DFT results

## cesium hexachlororhenate (Fm-3m), substitutional S impurity at the Cl site, site fraction 1/24
LDA results
remark: doubtful: it includes the strain energy of another functional's geometry
substitution energy: 1.47 eV

## Mg3CuCl8 (P2/m)
PET-OMat-S (machine-learned potential) results
remark: doubtful: it includes the strain energy of another functional's geometry
energy of formation: -1.67 eV/atom

## Al2Ba3Si2 (Immm)
PET-OMAD-S (machine-learned potential) results
volume: 30.2 Å³/atom
measured: volume = 29.86 Å³/atom (diffraction)

## BiSbSeTe2 (P2/m), ultrathin sheet, layer count 2
LDA (VWN) results
computed smallest direct gap: 0.454 eV